Computed values

r2SCAN predicts that AgIn5Se8 (P-42m) has a volume per atom of 29.1 Å^3/atom. Experimentally, it has a volume of 27.86 Å³/atom (diffraction).
r2SCAN predicts that orthorhombic perovskite NdScO3 has a volume per atom of 13.0 Å^3/atom. Measurements on it find a volume of 12.91 Å³/atom (diffraction).
r2SCAN+U predicts that CuGaTeO6 (P42nm) has a volume per atom of 10.3 Å^3/atom.
r2SCAN gives Ni7Cu5 (Pmm2) a volume per atom of 10.8 Å^3/atom.
rev-vdW-DF2 predicts that La2O (P4/mmm) has a volume per atom of 22.6 Å^3/atom.
r2SCAN+rVV10 predicts that SnV4O12 (#2) has a volume per atom of 11.7 Å^3/atom.
r2SCAN+rVV10 gives ScRh5 (#65) a volume per atom of 14.3 Å^3/atom.
r2SCAN gives CaMn2As2 (P-3m1) a volume per atom of 21.5 Å^3/atom.
r2SCAN gives Bi2WO6 (Aea2) a volume per atom of 13.9 Å^3/atom. In the lab, Bi2WO6 (Pca21) shows a volume of 13.53 Å³/atom (296 K, diffraction).
r2SCAN+rVV10 gives NaSn4S8 (#216) a volume per atom of 23.7 Å^3/atom.
HSE06 predicts that LiLa4CuO8 (#65) has a volume per atom of 12.9 Å^3/atom. When LiLa4CuO8 (Cmmm) is measured, the volume is 12.96 Å³/atom (diffraction).
r2SCAN predicts that PbIn2O5 (#62) has a volume per atom of 13.2 Å^3/atom.